PBEsol run on cubic calcium difluoride (CaF2) [Fm-3m], -1% (001) biaxial strain finished: computed band-gap energy = 6.98 eV [experiment: unstrained CaF2 (Fm-3m): band gap 12.0 eV (approximate value)]
HSE06@PBE run on rock salt magnesia finished: computed band-gap energy = 6.52 eV [experiment: band gap 7.7 eV (rock salt)]
PBE run on orthorhombic ZnPdO2 [Pmna], -1% (010) biaxial strain finished: computed band-gap energy = 0.90 eV
HSE06 run on WMoSe2Te2 [P3m1] finished: computed band-gap energy = 0.54 eV
HSE06@PBE run on HgZnS2 [R3m] finished: computed band-gap energy = 1.41 eV
HSE06@PBE run on YNbO4 [P2/c], +2% biaxial strain in the (010) plane finished: computed band-gap energy = 5.38 eV [experiment: unstrained YNbO4 (monoclinic fergusonite, C2/c): band gap 4.55 eV (powder, UV-vis diffuse reflectance)]
PBE run on Al [Ia-3], at 2.5 GPa finished: computed band-gap energy = 0.00 eV [experiment: Al (Fm-3m) at ambient pressure: band gap 0 eV (a metal, no gap)]
HSE06@PBE run on monoclinic SnGe2C3 [Cm] finished: computed band-gap energy = 2.17 eV
rev-vdW-DF2 run on monoclinic ordered Sn0.75Ge0.25O [C2/m] finished: computed band-gap energy = 1.65 eV
vdW-DF2 run on hexagonal ordered Hg0.5Zn0.5Te [P63mc] finished: computed band-gap energy = 0.00 eV
PBEsol run on orthorhombic BiSc2F9 [Cmmm] finished: computed band-gap energy = 4.54 eV
GW (G₀W₀@PBE) run on tetragonal beryllium selenide (BeSe) [P42/mnm] finished: computed band-gap energy = 4.05 eV [experiment: BeSe (F-43m): band gap 4.2 eV]
PBEsol+D3 run on monoclinic Bi3SbSeTe5 [Cm] (remark: doubtful: the gap is so narrow that the bands may be crossed or inverted) finished: computed band-gap energy = 0.13 eV
LDA run on RhTe2 [P-3m1], on the lattice of NiTe2 finished: computed band-gap energy = 0.00 eV [experiment: unstrained RhTe2 (pyrite type, Pa-3): band gap 0 eV (a metal, no gap)]
r2SCAN0 run on monoclinic RbMg4YAs4 [P2/m] finished: computed band-gap energy = 2.33 eV
r2SCAN run on trigonal Zn3SSeTe [P3m1], -1.5% (0001) biaxial strain finished: computed band-gap energy = 0.85 eV
PBE+D3(BJ) run on monoclinic HfZrI4Cl4 [P2], keeping the HfZrBr4Cl4 lattice finished: computed band-gap energy = 1.50 eV
PBEsol run on orthorhombic NaAsF4 [Cmcm] finished: computed band-gap energy = 4.53 eV
HSE06@PBE run on monoclinic AlGa5N6 [Cm] finished: computed band-gap energy = 3.29 eV
LDA run on hexagonal LiCo6P4 [P-6m2] finished: computed band-gap energy = 0.00 eV
HSE06@PBE run on cubic ordered Ge0.5Si0.5O2 [F-43m] finished: computed band-gap energy = 6.00 eV
HSE06@PBE run on BaFI [F-43m], at 4 GPa finished: computed band-gap energy = 6.49 eV
r2SCAN run on CuAu-ordered Ga2PAs [P-4m2], on the lattice of Al2PAs finished: computed band-gap energy = 1.50 eV [experiment: unstrained Ga2PAs (alloy, F-43m): band gap 2.0 eV (300 K)]
GW (G₀W₀@PBE) run on SnMgO2 [P4mm] finished: computed band-gap energy = 2.65 eV